Calculated properties

## Ga2I3(1 1 0) slab (space group P21/c, #14), against: Si
r2SCAN+rVV10 results
ionization potential (semilocal DFT): 5.95 eV
electron affinity Eea calculated with a semilocal XC functional: 3.43 eV

## Cs3CdCl5 (space group I4/mcm, #140)
r2SCAN+rVV10 results
mean atomic volume: 34.4 Å³ per atom

## WSi2O7 (space group P2, #3)
r2SCAN+rVV10 results
theoretical electronic band gap: 3.64 eV

## RbTh3As4 (space group R-3m, #166)
DFT-PBE results
formation energy: -1.16 eV per atom

## InTaS2 (space group R-3m)
DFT (r2SCAN) results
mean atomic volume: 21.6 Å³ per atom

## Li-doped (10^17 cm⁻³) CdTe alloyed with 8% MgTe and grown at 750 °C with an anion share of 1
VASP (PBEsol) results
log10 of the p-type carrier density in 1/cm³: 17.83
thermal ionisation energy of the acceptor: 0.0624 eV
dopant supersaturation: -0.924 eV

## P-doped (10^19.7 cm⁻³) MoS2 alloyed with 15% WS2 and grown at 650 °C with an anion share of 0.7
VASP (PBEsol with hybrid band edges) results
log10 of the p-type carrier density in 1/cm³: 16.88
log₁₀ of the charge carried by compensating defects in e per cm³: 18.8
log₁₀ of the solubility C_sol in cm⁻³: 16.81
dopant supersaturation: 0.810 eV

## ThGeS(0 0 1) slab (space group I4/mmm, #139)
r2SCAN+rVV10 results
specific surface energy: 0.77 J/m^2

## tin(II) iodide (space group R-3m, #166)
rev-vdW-DF2 results
theoretical electronic band gap: 1.67 eV
expt.: SnI2 (C2/m): optical gap 2.57 eV (the direct exciton band, at 13 K, by polarised reflectivity, on a single crystal)

## H2N–Si–CH2–Si–CCH dimers
DFT-PBE results
combined strain and steric hindrance energy: 0.68 eV per dimer

## magnesium sulfate(0 2 1) slab (space group Pnma, #62)
DFT (r2SCAN) results
specific surface energy: 0.58 J/m^2

## zinc oxide (space group P63mc, #186)
hybrid DFT (HSE06) results
theoretical electronic band gap: 2.46 eV
expt.: ZnO (phase not stated): band gap 3.37 eV (direct, bulk, approximate)